{"compound": "PbAlO(BO3)", "space_group": "Pnma", "method": "HSE", "lattice constant a [Å]": 7.133, "lattice constant b [Å]": 5.749, "lattice constant c [Å]": 7.986, "experimental value": "a = 6.921, b = 5.713, c = 8.021 Å (diffraction, on the paper's own axes)"}
{"compound": "delafossite CuGaO₂", "space_group": "R-3m", "method": "PBE+D3", "formation energy [eV per atom]": -1.32}
{"compound": "1T-S₂Zr", "method": "revPBE", "remark": "it relaxed far from the starting structure; without LO-TO splitting", "highest zone-center phonon frequency [cm⁻¹]": 321, "experimental value": "highest zone-centre phonon 332.7 cm⁻¹ (1T trigonal (phase I), powder, Raman scattering)"}
{"compound": "tetragonal F₂Mg", "method": "GGA-PBE", "isotropic shear modulus [GPa]": 49.4, "isotropic Young's modulus [GPa]": 125, "isotropic Poisson's ratio": 0.271, "elastic constant C11 [GPa]": 126, "elastic constant C12 [GPa]": 78.5, "elastic constant C13 [GPa]": 57.5, "experimental value": "shear modulus 54.31 GPa (rutile, single crystal, 298 K, Hill average from single-crystal constants, ultrasonic pulse), Young's modulus 114 GPa (polycrystal, hot-pressed), Poisson's ratio 0.269, C11 140.8 GPa (single crystal, 300 K), C12 87 GPa (tetragonal, single crystal, 298 K), C13 62.9 GPa (sellaite, single crystal)"}
{"compound": "C11b Si₂W", "method": "r2SCANh", "lattice constant a [Å]": 3.204, "lattice constant c [Å]": 7.787, "experimental value": "a = 3.21, c = 7.88 Å (tetragonal)"}
{"compound": "CSnTi₂ MAX phase", "space_group": "P6₃/mmc", "method": "optB88-vdW", "lattice constant a [Å]": 3.176, "lattice constant c [Å]": 13.715, "experimental value": "a = 3.16, c = 13.67 Å (MAX phase)"}
{"compound": "Cs₂I₆Sn", "space_group": "Fm-3m", "system": "geometry: r2SCAN-rVV10", "method": "CAM-B3LYP", "computed least direct gap [eV]": 3.20}
{"compound": "FeGe₂", "space_group": "I4/mcm", "method": "r²SCAN", "lattice constant a [Å]": 5.914, "lattice constant c [Å]": 4.916, "experimental value": "a = 5.9, c = 4.94 Å (tetragonal)"}
{"compound": "trirutile CoO₆Ta₂", "method": "B3LYP", "spin moment of Co [μB]": 2.62}
{"compound": "alunite (Al₃H₆KO₁₄S₂)", "method": "PBE0", "Debye temperature [K]": 636}
{"compound": "1T-CrTe2", "space_group": "P-3m1", "method": "DFT-LDA", "volume [Å³ per atom]": 23.4}
{"compound": "orthorhombic perovskite BaS₃Zr", "method": "vdW-DF3-opt2", "formation energy [eV per atom]": -1.98}
{"compound": "B20 MnSi", "space_group": "P213", "method": "OFR2", "formation energy [eV per atom]": -0.44, "experimental value": "formation enthalpy -58.8 kJ/mol (298 K)"}
{"compound": "skutterudite CeFe₄P₁₂", "method": "r²SCAN", "formation energy [eV per atom]": -0.60}
{"compound": "scheelite F₄LiY", "method": "GGA-PBEsol", "formation energy [eV per atom]": -3.78}
{"compound": "RbFeMo2O8", "space_group": "P-3m1", "method": "r2SCAN+D3", "remark": "D3 may have made this false", "formation energy [eV per atom]": -2.08}
{"compound": "PbCrO4", "space_group": "P21/c", "method": "PBE0", "formation energy [eV per atom]": -1.44, "experimental value": "formation enthalpy -930.9 kJ/mol (298.15 K)"}
{"compound": "CsCuS₆", "space_group": "P-1", "system": "geometry: r2SCAN-rVV10", "method": "DD-r2SCANH with spin-orbit coupling", "computed least direct gap [eV]": 2.44, "experimental value": "band gap 2.2 eV"}
{"compound": "Rh2S3", "space_group": "Pbcn", "method": "BLYP", "volume [Å³ per atom]": 17.0, "experimental value": "volume 15.54 Å³/atom (diffraction)"}
{"compound": "rock-salt CrN", "space_group": "Fm-3m", "method": "BLYP", "volume [Å³ per atom]": 9.2, "experimental value": "volume 8.92 Å³/atom (diffraction)"}
{"compound": "PS₄Tl₃", "space_group": "Pnma", "method": "LAK", "formation energy [eV per atom]": -0.61}
{"compound": "Ge₃Zr₅", "space_group": "P6₃/mcm", "method": "r²SCAN", "volume [Å³ per atom]": 19.9}
{"compound": "Bi₂Fe₄O₉", "space_group": "Pbam", "method": "optB88-vdW", "lattice constant a [Å]": 7.937, "lattice constant b [Å]": 8.542, "lattice constant c [Å]": 6.027, "experimental value": "a = 7.905, b = 8.428, c = 6.005 Å (diffraction, on the paper's own axes)"}
{"compound": "Th3P4-type La₃Se₄", "method": "revPBE+D3", "volume [Å³ per atom]": 25.5, "experimental value": "volume 26.56 Å³/atom (diffraction)"}
{"compound": "CaMgSi", "space_group": "Pnma", "method": "revPBE", "volume [Å³ per atom]": 23.5, "experimental value": "volume 22.93 Å³/atom (296 K, diffraction)"}
{"compound": "Ruddlesden–Popper Sr3Ti2O7", "space_group": "I4/mmm", "method": "rVV10", "lattice constant a [Å]": 3.938, "lattice constant c [Å]": 20.543, "experimental value": "a = 3.899, c = 20.308 Å (Ruddlesden-Popper n=2)"}
{"compound": "KGaSnSe4", "space_group": "I222", "system": "on the r2SCAN+rVV10 structure", "method": "HISS", "computed least direct gap [eV]": 3.02, "experimental value": "KGaSnSe4 (γ, cubic, Pa-3): band gap 2.1 eV"}
{"compound": "NaVSi2O6", "space_group": "C2/c", "method": "vdW-DF2", "elastic constant C33 [GPa]": 260, "elastic constant C44 [GPa]": 62.3, "elastic constant C66 [GPa]": 88.2}
{"compound": "211 MAX phase AlCTa₂", "method": "GGA-PBEsol", "elastic constant C33 [GPa]": 342, "elastic constant C44 [GPa]": 160, "elastic constant C66 [GPa]": 119}
{"compound": "alpha-BeH2", "space_group": "Ibam", "method": "AM05", "bulk modulus [GPa]": 24}
{"compound": "ClO₃PbV", "space_group": "Pnma", "method": "GGA-PBEsol", "lattice constant a [Å]": 10.087, "lattice constant b [Å]": 5.247, "lattice constant c [Å]": 7.114, "experimental value": "a = 10.058, b = 5.289, c = 7.187 Å (single crystal, 298 K, single-crystal X-ray diffraction, on the paper's own axes)"}
{"compound": "FeB-type NiY", "method": "PET-OMATPES (a learned potential that was trained on r2SCAN), at its own relaxed structure and not DFT's", "formation energy [eV per atom]": -0.38}